PbCu2O2 in C2/c | HSEsol | lattice constant a: 8.129 Å | lattice constant b: 8.276 Å | lattice constant c: 5.942 Å | cell angle β: 132.61 degrees [lab value: a = 8.223, b = 8.289, c = 6.015 Å (diffraction, on the paper's own axes)]
NiSO4 in Cmcm | LDA | lattice constant a: 5.091 Å | lattice constant b: 7.711 Å | lattice constant c: 6.107 Å [lab value: a = 5.155, b = 7.842, c = 6.338 Å (diffraction, on the paper's own axes)]
c-boron monophosphide | AM05 | lattice constant a: 4.519 Å [lab value: a = 4.538 Å (zincblende, 298 K)]
CdSiO3 in P21/c | HSE06 | lattice constant a: 6.986 Å | lattice constant b: 7.283 Å | lattice constant c: 15.154 Å | cell angle β: 95.12 degrees [lab value: a = 6.946, b = 7.256, c = 15.07 Å (on the paper's own axes)]
ZrIrSn in P-62c | rVV10 | lattice constant a: 7.462 Å | lattice constant c: 7.440 Å [lab value: a = 7.321, c = 7.322 Å (single crystal, single-crystal X-ray diffraction)]
cubic rubidium calcium trifluoride | rev-vdW-DF2 | lattice constant a: 4.462 Å [lab value: a = 4.452 Å (cubic perovskite, X-ray powder diffraction)]
zinc-blende InSb in F-43m | PBE | lattice constant a: 6.633 Å [lab value: a = 6.479 Å (298 K)]
η-AuSn4 in Ccce, #68 | revPBE+D3 | lattice constant a: 6.510 Å | lattice constant b: 11.728 Å | lattice constant c: 6.468 Å [lab value: a = 6.547, b = 11.757, c = 6.496 Å (X-ray diffraction, on the paper's own axes)]
Cl1 Nb1 O8 Pb2 Se2 in P21, #4 | vdW-DF3-opt2 | lattice constant a: 8.479 Å | lattice constant b: 5.432 Å | lattice constant c: 10.717 Å | cell angle β: 111.38 degrees
trigonal trimagnesium dibismuthide | revPBE+D3 | lattice constant a: 4.592 Å | lattice constant c: 7.263 Å [lab value: a = 4.675, c = 7.39 Å (hexagonal)]
half-Heusler lithium zinc nitride | PBEsol | lattice constant a: 4.851 Å [lab value: a = 4.877 Å (fluorite type)]
alpha-GeSe in Pnma | PBE+D3 (remark: D3 may have made this false) | lattice constant a: 10.953 Å | lattice constant b: 3.875 Å | lattice constant c: 4.434 Å [lab value: a = 10.818, b = 3.833, c = 4.388 Å (powder XRD, on the paper's own axes)]
witherite (barium carbonate) in Pnma, #62 | B3LYP | lattice constant a: 6.626 Å | lattice constant b: 5.361 Å | lattice constant c: 8.985 Å [lab value: a = 6.428, b = 5.313, c = 8.896 Å (diffraction, on the paper's own axes)]
OsGe2 (osmium digermanide) in C2/m, #12 | SCAN | lattice constant a: 8.942 Å | lattice constant b: 3.093 Å | lattice constant c: 7.650 Å | cell angle β: 119.13 degrees
cubic Laves phase LuIr2 | revPBE+D3 | lattice constant a: 7.422 Å [lab value: a = 7.453 Å (diffraction)]
α-ThSi2-type LaSi2 in I41/amd | r2SCAN | lattice constant a: 4.389 Å | lattice constant c: 13.621 Å [lab value: a = 4.281, c = 13.75 Å (diffraction)]